Formula; Space group; System; measured; Method; Remark; Result
CuIr; P-6m2; -; -; vdW-DF-cx; without LO-TO splitting; highest zone-center phonon 246 cm-1
HfSSi; #129; -; -; PET-OMAD-S (machine-learned potential); -; "shear modulus (Hill average) 86.94 GPa; Young's modulus (Hill average) 215.1 GPa; elastic constant C11 243.3 GPa; elastic constant C12 96.69 GPa; elastic constant C13 78.58 GPa; elastic constant C33 234.9 GPa"
half-Heusler HfNiSi; -; -; -; LDA; -; calculated band gap 0.76 eV
AlN2V; #115; -; -; optB88-vdW; -; "density of states within about 0.2 eV of the Fermi level 0.616 states/eV per atom; mean Fermi velocity 1.664 10⁵ m/s; spin polarisation near the Fermi level 50.73 %; largest spin moment on one atom 1.527 μB"
AlCTa3; #221; -; -; optB88-vdW; -; density of states within about 0.2 eV of the Fermi level 1.395 states/eV per atom
B2NP; #115; +4.5% uniaxial strain along [001]; -; PBE; -; "energy relative to the unstrained cell 24.57 meV/atom; uniaxial stress, positive in tension 20.12 GPa"
CdTe; -; +1.6% uniaxial strain along [110]; unstrained CdTe (zincblende, F-43m): band gap = 1.43 eV (298 K); HSE06; -; calculated band gap 1.51 eV
B3InP4; #121; -; -; GFN1-xTB (tight binding); -; lowest optical phonon at the zone centre (negative if imaginary) 108.0 cm⁻¹
bcc Rb; -; -; plasma energy = 3.65 eV (from optical plasma edge, core polarisation neglected); PBEsol; -; "density of states within about 0.2 eV of the Fermi level 0.892 states/eV per atom; mean Fermi velocity 7.307 10⁵ m/s; Drude plasma energy (mean over directions) 3.796 eV; resistivity times mean free path, ρλ (mean over directions) 24.94 10⁻¹⁶ Ω m²"
MgO; -; -; volume = 9.33 Å³/atom (298 K, diffraction); PBE+D4; -; volume 9.4 Å³/atom
CdHgSe2; #160; -; -; PBEsol; without LO-TO splitting; highest zone-center phonon 181 cm-1
NiCuGa; P3m1; -; -; PBEsol; -; resistivity at 300 K 9.1 μΩ cm
ZnSiN2; P3m1; +2% biaxial strain in the (10-10) plane; -; PBEsol; -; calculated smallest direct gap 0.568 eV
BN; #216; at 8 GPa; BN (hexagonal (h-BN), P63/mmc): smallest direct gap = 6.45 eV (film, doped, 300 K, photocurrent excitation spectroscopy); PW91; -; calculated smallest direct gap 8.909 eV
LiBGeO4; I-4; +0.8% biaxial strain in the (001) plane; -; PBEsol; without LO-TO splitting; highest zone-center phonon 922 cm-1
ClK; -; -; bulk modulus = 18 GPa (cubic, polycrystal, 293 K); PBE; -; bulk modulus 17 GPa